First-principles data

## Li2Tl2STe3 in C2, +1% biaxial strain in the (001) plane, other dimensions held
HSE06 hybrid DFT results
calculated E_gap: 1.33 eV

## BaMgS₂ in No. 63
HSE06 hybrid DFT results
calculated E_gap: 3.26 eV

## Ba₂C₂Te in No. 12
r2SCAN meta-GGA results
ΔEf: -0.93 eV per atom

## Ir2Au in I4/mmm, on the lattice of Ir2Pt
HSE06 hybrid DFT results
D(E) averaged from about 0.2 eV below to about 0.2 eV above EF: 0.635 states/eV per atom
mean Fermi speed: 5.165 10⁵ m/s

## Rb2NaLiZn2O4 in Cm
DFT (PBEsol) results
ΔEf: -1.41 eV per atom

## MnRh in No. 51
DFT (PBEsol) results
cell volume per atom: 12.4 Å3/atom
measured: MnRh (Pm-3m): volume 14.10 Å³/atom (diffraction)

## titanium diselenide (TiSe₂) in No. 61
HSE06 hybrid DFT results
calculated direct gap Eg,dir: 0.658 eV
measured: TiSe2 (P-3c1): band gap 0.09 eV (film, 3 layers, 10 K, ARPES)

## Rh₄Pt in No. 87, using the Rh₄Ni cell parameters
r2SCAN meta-GGA results
min. optical phonon freq. at Γ (imag. as negative): 174.0 cm-1

## AlIn₃P₃Sb in No. 6, +2.4% [100] uniaxial strain, lateral dimensions fixed
DFT (PBEsol) results
min. optical phonon freq. at Γ (imag. as negative): 44.94 cm-1

## Cu₃AsO₂Se₂ in No. 5
DFT (PBEsol) results
ΔEf: -0.38 eV per atom

## CuO in P42/mmc, +4.5% biaxial strain in the (100) plane, other dimensions held
HSE06 hybrid DFT results
calculated E_gap: 0.00 eV

## Ba2Bi2O2S3 in C2/m
r²SCAN+D3(BJ) results
mean electronic dielectric constant ε∞: 6.802
isotropically averaged refractive index n(λ → ∞): 2.608

## WVS₃Se in No. 156, +0.5% isotropic strain within the (0001) plane
HSE06+D3(BJ) results
D(E) averaged from about 0.2 eV below to about 0.2 eV above EF: 0.059 states/eV per atom
spin polarisation near the Fermi level: 58.71 %
highest spin magnetic moment among all atomic sites: 1.081 μB
E_strain: 0.571 meV per atom
avg. in-plane stress (+ = tension): 0.971 GPa

## Ga₄N₃Sb in No. 6
DFT (PBEsol) results
remark: without LO-TO splitting
highest Γ-point phonon frequency: 710 cm-1

## Ba₂N₂H in No. 15, +2% isotropic strain within the (001) plane
HSE06 hybrid DFT results
D(E) averaged from about 0.2 eV below to about 0.2 eV above EF: 0.153 states/eV per atom

## La2PtCuP2 in P-6m2
SevenNet-l3i5 (machine-learned potential) results
remark: without LO-TO splitting
highest Γ-point phonon frequency: 283 cm-1